DFT results

KMgInAs2 [C2/m] | r2SCAN+rVV10 | mean atomic volume 29.3 Å³/atom
SrAlIrO6 [P312] | r2SCAN | mean atomic volume 13.2 Å³/atom
ScRuZn [Imma] | r2SCAN | mean atomic volume 16.1 Å³/atom
Lu2Zn17 [R-3m] | r2SCAN | mean atomic volume 15.2 Å³/atom [lab value: volume 15.85 Å³/atom (diffraction)]
SrY3Fe [Pm-3m] | r2SCAN | mean atomic volume 32.7 Å³/atom
ThNi4Cd [F-43m] | r2SCAN | mean atomic volume 14.9 Å³/atom
Rb2BiNpSe4 [P2/m] | r2SCAN+rVV10 | mean atomic volume 31.9 Å³/atom
CsBiMgSe3 [P2_1/m] | r2SCAN+rVV10 | mean atomic volume 33.7 Å³/atom
Mg3IrAl3Si2 [P-62m] | r2SCAN | mean atomic volume 17.0 Å³/atom
Hf6PdC4 [Cmcm] | r2SCAN | mean atomic volume 14.6 Å³/atom
Ag7Al3 [Pm] | r2SCAN | mean atomic volume 16.6 Å³/atom
Ti2NbMo3 [Imma] | r2SCAN | mean atomic volume 16.0 Å³/atom
AuTi3N2 [P6_3/mmc] | r2SCAN | mean atomic volume 12.1 Å³/atom
Ce2Y2CI5 [C2/m] | r2SCAN+rVV10 | mean atomic volume 32.3 Å³/atom
NdTeO3Br [P4/nmm] | r2SCAN+rVV10 | mean atomic volume 16.6 Å³/atom [lab value: volume 18.55 Å³/atom (293 K, diffraction)]
Rb3KMg2F9 [P-3m1] | r2SCAN | mean atomic volume 15.9 Å³/atom
FeRhNbO6 [P4_2nm] | r2SCAN+U | mean atomic volume 10.9 Å³/atom
Mg2Ir3Si [R-3m] | r2SCAN | mean atomic volume 15.5 Å³/atom
C13H14OS [P-1] | r2SCAN+rVV10 | mean atomic volume 9.1 Å³/atom
Sc2Mg2PdPt2Zn [P-4m2] | r2SCAN | mean atomic volume 16.8 Å³/atom
KIBr4 [I4/mcm] | r2SCAN+rVV10 | mean atomic volume 35.7 Å³/atom
FeCo3 [P4/mmm] | r2SCAN | mean atomic volume 11.2 Å³/atom
Hf3ZrIn2C2 [P3m1] | r2SCAN | mean atomic volume 17.8 Å³/atom
Ti4W [P2_1/m] | r2SCAN | mean atomic volume 16.9 Å³/atom